Computed values

PBEsol run on Mo2CoS4 in C2/m, No. 12, (100) face, film 11.0 angstroms in thickness finished: work function = 3.9 eV
PET-OMat-S (machine-learned potential) run on TiSn3S8 in R-3m, No. 166, tellurium substituting for sulfur (Te_{S}) (next to 2 Sn and 1 Ti), 1 out of 16 finished: substitution energy = 0.6 eV
HSE06@PBE run on In2AlAs3 in I-4m2, (100) surface, 4.2 Å film finished: EA = 3.4 eV
r2SCAN+D4 run on AuAlAsBr in Cc, (010) surface, 9.1 Å film finished: EA = 3.4 eV
LDA run on thortveitite-type Y2Si2O7, (110) face, film 10.7 angstroms in thickness finished: calculated energy gap = 4.3 eV
PBEsol run on Li2MgTl in Fm-3m, No. 225, (110) face, film 7.1 angstroms in thickness finished: surface energy σ = 0.7 J/m²
r2SCAN+rVV10 run on Zn2ScInAl2O8 in C2/m, No. 12 finished: ΔE_mix vs. Imma ZnScAlO4 and Imma ZnInAlO4 = 5.639 meV/atom
MACE-MPA-0 (machine-learned potential) run on TiNbAlC in P-6m2, No. 187 finished: compression modulus = 151 GPa; vs observed: TiNbAlC (alloy, P63/mmc): bulk modulus 183 GPa (synchrotron XRD in diamond anvil cell)
r²SCAN run on RhPtAl2 in P4/mmm, No. 123, (110) face, film 8.8 angstroms in thickness finished: work function = 4.8 eV
LDA run on orthorhombic TiNiSi in Pnma finished: density of states within about 0.4 eV of the Fermi energy = 0.562 states/eV per atom
PBE+D3(BJ) run on TaSnSe4 in P2/m, sheet, 2 layers finished: calculated energy gap = 0.0 eV
HSEsol run on PbSn3O8 in Cmmm, No. 65, neutral vacant tin site (Va_{Sn}) (site 1 of 2), 24-atom supercell finished: calculated highest occupied to lowest unoccupied eigenvalue gap = 0.569 eV, net spin magnetization integrated over the cell = 4 Bohr magnetons, largest local spin magnetic moment μ_spin = 0.708 Bohr magnetons